Computed values

DFT (LDA) predicts that Al3GaO6 (Cm) (+1.5% biaxial strain in the (010) plane) has a theoretical bandgap of 3.30 eV. Experimentally, Al3GaO6 (alloy, R-3c) has a band gap of 7.88 eV (film, XPS energy-loss onset).
DFT (LDA) predicts that AuBiZr2O6 (P4/mmm) (at 3 GPa) has an atomic volume of 13.1 Å3/atom.
PET-OMat-S (machine-learned potential) gives Al2AsBi (P3m1) a c44 of 23.32 GPa, a polycrystalline Poisson's ratio ν (Hill average) of 0.270, a polycrystalline P-wave velocity of 4.094 km/s, a S-wave velocity of the polycrystalline material of 2.298 km/s and a Θ_D (elastic) of 249.9 K.
DFT-PBEsol gives α-GeTe (+2% biaxial strain in the (0001) plane, other dimensions held) (remark: without LO-TO splitting) a top zone-centre optical mode of 116 cm^-1. When unstrained GeTe (rhombohedral, R3m) is measured, the highest zone-centre phonon is 122 cm⁻¹ (A1 mode, Raman).
DFT-r2SCAN gives TiMoC2 (R-3m) (+1.2% uniaxial strain along [0001]) an atomic volume of 10.3 Å3/atom.
PET-MAD-S 1.6 (machine-learned potential) gives Ga3NPAs (P3m1) an atomic volume of 17.9 Å3/atom.
DFT-PBE gives Fe3GaBi (R-3m) a N(E) within ~0.2 eV of E_F of 0.589 states/eV per atom, a spin polarization near E_F of 2.36 % and a maximum spin magnetic moment on a single atom of 2.207 μ_B.
GLLB-SC predicts that Hf3SnO8 (Amm2) has a hole eff. mass (directional harmonic avg.) of 1.789 m0.
PBE0@PBE predicts that ZrPtS4 (C2/m) (+1.6% uniaxial strain along [001]) has a theoretical bandgap of 1.74 eV.
DFT-PBE gives Sr2ZnWS6 (Fm-3m) a formation energy of -0.91 eV/atom.
SevenNet-l3i5 (machine-learned potential) gives Mn3Fe3Sn2 (P-6m2) (+1% biaxial strain in the (0001) plane) an elastic strain energy of 2.184 meV per atom and an average in-plane stress (σ_xx + σ_yy)/2 (tensile > 0) of 2.458 GPa.
MACE-MPA-0 (machine-learned potential) predicts that B2 CoAl (Pm-3m) has a modulus of rigidity (Hill average) of 116.0 GPa, an E_Hill of 289.1 GPa, a c11 of 307.1 GPa, a c12 of 130.9 GPa, a c44 of 139.5 GPa and a polycrystalline Poisson's ratio ν (Hill average) of 0.246. As measured, it has a Young's modulus of 294 GPa (B2).
PET-OMat-S (machine-learned potential) gives Ru2RhNi (Pmmm) an atomic volume of 13.2 Å3/atom.
DFT-PBE gives HgZnS2 (P6_3mc) (remark: doubtful) a formation energy of -0.42 eV/atom.
DFT-PBEsol predicts that a sheet of WSeTe (remark: without LO-TO splitting) has a top zone-centre optical mode of 283 cm^-1.
WC predicts that Fe4MnNi2 (R-3m) has a N(E) within ~0.2 eV of E_F of 1.631 states/eV per atom, a spin polarization near E_F of -18.09 % and a maximum spin magnetic moment on a single atom of 2.488 μ_B.